DFT results

mBJ run on tungstenite (S2W) (P6_3/mmc), (0001) biaxial strain, ε_∥ = +3% finished: theoretical widest gap in the density of states around E_F = 0.809 eV, theoretical energy gap between occupied and unoccupied states = 0.809 eV [lab value: unstrained S2W (2H, P63/mmc): band gap = 1.3 eV (indirect)]
PBE+D3(BJ) run on ScNbP2Br2 (Pm), sheet, 3 layers finished: mean nearest-neighbour distance = 2.511 Å, thickness between the outermost atoms = 14.72 Å, average interlayer distance d = 5.799 Å
WC run on CoFe2Ni2 (Imm2) finished: net magnetization = 1.6 μB/atom
LDA run on wurtzite AlN, (10-10) facet, t_film = 10.8 Å finished: electron affinity (EA) = 3.2 eV [lab value: AlN (wurtzite, P63mc): electron affinity = 1.9 eV (298 K)]
RPBE run on brunogeierite (Fe2GeO4) finished: net magnetization = 1.1 μB/atom
HSE06 run on GeSSe, sheet finished: theoretical band gap = 0.7 eV
PBE+D3(BJ) run on SnGeS2Se2 (Pm) finished: unit-cell parameter a = 5.859 Å, b-axis length = 3.630 Å, c-axis lattice parameter = 6.302 Å, theoretical density = 5.122 g/cm3, mean nearest-neighbour distance = 2.526 Å, lattice parameter β (conventional cell) = 90.10 deg
LDA run on KLiNb2O6 (R3) (remark: doubtful: it includes the strain energy of another functional's geometry) finished: ΔE_mix vs. R3c LiNbO3 and R3c KNbO3 = 57.74 meV/atom
GLLB-SC run on GaTe2Tl (I4/mcm), (1 0 0) facet, t_film = 4.2 Å finished: theoretical band gap = 1.9 eV [lab value: bulk GaTe2Tl (I4/mcm): band gap = 0.84 eV (thermal gap from electrical transport)]
LAK run on C8Si7Sn (Pm), neutral carbon antisite on the silicon site (site 5 of 7), 32-site supercell, all Δμ = 0 relative to the elemental phases (remark: doubtful: it includes the strain energy of another functional's geometry) finished: formation energy = 4.4 eV
PBE0@PBE run on alpha-PbO2-type GeO2, (0 1 0) facet, t_film = 13.5 Å finished: theoretical band gap = 3.7 eV [lab value: bulk GeO2 (amorphous): optical gap = 5.63 eV]
PBEsol run on As3Ga3In2Sb2 (Cm), neutral gallium antisite on the antimony site (next to 3 Ga and 1 In), 30 atoms per supercell finished: average outward displacement of the defect's nearest neighbors = -0.166 Å, maximum change in position of a host atom = 0.173 Å
PBE run on GaBP2 (P-4m2), (100) surface, 5.3 Å film finished: E_vac − E_F = 5.2 eV
PET-OMAD-S (machine-learned potential) run on IrSi2Ti (P2_1/m), (0 1 0) facet, t_film = 8.0 Å finished: specific surface energy = 1.6 J/m2
PBEsol run on TaNbO5 (P21/m), (010) surface, 5.7 Å film finished: VBM depth below vacuum = 6.2 eV
r2SCAN run on wurtzite CdO (P63mc), (11-20) surface, 3.6 Å film finished: VBM depth below vacuum = 5.8 eV